First-principles data

Within PBE+D3(BJ)-ATM, Sc3GaN4 (P4/mmm) is found to have an elastic stiffness c33 of 376.3 GPa, an elastic stiffness c44 of 157.4 GPa, a Poisson's ratio νH in the Hill approximation of 0.208, an isotropic aggregate VP of 9.029 km s⁻¹, a polycrystalline transverse sound velocity of 5.481 km s⁻¹ and a θD^el of 813.4 K.
Na2TiMoO6 (R3) (+3% biaxial strain in the (0001) plane, other dimensions held) was studied in HSEsol, where its calculated Eg equals 3.37 eV.
Within DFT-PBE, PbSiGe₂ (P1) (ordered P1 structure with 58% unlike-atom pairs) is found to have a mean atomic volume of 27.1 Å^3/atom.
Within PBE+U, Ba₆EuF₁₂Cl₂ (P6̄) is found to have a formation energy per atom of -4.03 eV per atom.
InGa₂As₂Bi (P3m1) was studied in DFT-PBE, where its ρ_calc equals 5.889 g/cm^3, its mean distance to the closest neighbouring atom equals 2.609 Å, its lattice constant a equals 4.279 Å, its cell parameter along the c axis equals 10.90 Å and its mean distance between the bismuth site and the 4 closest atoms equals 2.844 Å.
Sc₃Fe₂Si₃ (Cmcm) was studied in TPSS, where its electronic density of states near the Fermi level (within about 0.4 eV) equals 0.599 states/eV per atom.
Pb₂SnTiO₆ (P4/mmm) was studied in DFT (LDA), where its mh* (harmonic average over directions) equals 0.469 mₑ.
Within GFN1-xTB (tight binding), beta1-trinickel silicide ((111) in-plane biaxial strain of +1.2%) is found to have a mean atomic volume of 12.8 Å^3/atom.
Within MS2, CuBr (P63/mmc) is found to have a formation energy per atom of -0.14 eV per atom. Measurements on CuBr (F-43m) find a formation enthalpy of -105 kJ/mol (single crystal, 298.15 K).
PbSi3CGe3 (R3m) (at 1.5 GPa) was studied in DFT-PBEsol, where its calculated Eg equals 0.00 eV.
Within MACE-MPA-0 (machine-learned potential), magnesium germanium nitride (R3m) is found to have an elastic stiffness c44 of 46.62 GPa, a Poisson's ratio νH in the Hill approximation of 0.278, an isotropic aggregate VP of 7.093 km s⁻¹, a polycrystalline transverse sound velocity of 3.933 km s⁻¹ and a θD^el of 561.8 K.
Ru3PtPdNi (Pmm2) (on the lattice of Fe3PtPdNi) was studied in revPBE, where its calculated Eg equals 0.00 eV.
Cs₂Pb₂ClBr₅ (Fmm2) was studied in PBE0@PBE, where its calculated Eg^dir equals 3.029 eV.
Ni₂SeO (P4/mmm) (pressurized to 2.5 GPa) was studied in WC (remark: doubtful), where its magnetic moment equals 0.17 μ_B/atom.
Within DFT-PBE, ferroelectric LiTaO3 (R3c) (+0.75% uniaxial strain along [11-20]) is found to have a mean atomic volume of 10.9 Å^3/atom. Measurements on unstrained LiTaO3 (R3c) find a volume of 10.57 Å³/atom (293 K, diffraction).
Within MACE-MPA-0 (machine-learned potential), Mg₂CdZn₂O₅ (Imm2) is found to have a formation energy per atom of -1.94 eV per atom.
Within DFT (LDA), InSbSeTe₂ (R3m) (uniaxial strain ∥ [11̄00]: -0.75%) is found to have a strain energy of 0.295 meV per atom and an axial stress under uniaxial loading (tensile positive) of -0.451 GPa.
PtPdNi2Si4 (Pm) was studied in DFT-PBEsol, where its electronic density of states near the Fermi level (within about 0.2 eV) equals 0.242 states/eV per atom.
Within GW (G0W0 from PBE), rock-salt calcium monoselenide is found to have a calculated Eg of 3.60 eV. As measured, CaSe (Fm-3m) has a band gap of 3.85 eV (NaCl type, single crystal, 2 K, indirect, X conduction band to Gamma valence band).
CoAg (Pm3̄m) was studied in SCAN, where its electronic density of states near the Fermi level (within about 0.2 eV) equals 0.689 states/eV per atom, its spin polarization near EF equals -59.30 % and its maximum local spin moment equals 2.020 μB.
H₁₂CuSnN₂O₆ (P1̄) ((100) in-plane biaxial strain of +1.5%) was studied in PBEsol+D3(BJ), where its maximum local spin moment equals 0.593 μB.
rock-salt RbI (Fm-3m) was studied in DFT-PBE, where its mean atomic volume equals 52.4 Å^3/atom. In experiments on it, the volume is 49.21 Å³/atom (diffraction).
Si₉C (Imm2) was studied in GFN1-xTB (tight binding), where its mean atomic volume equals 19.4 Å^3/atom.
Na₅NiSC₂ (P4/mmm) was studied in DFT-PBEsol, where its mean atomic volume equals 21.4 Å^3/atom.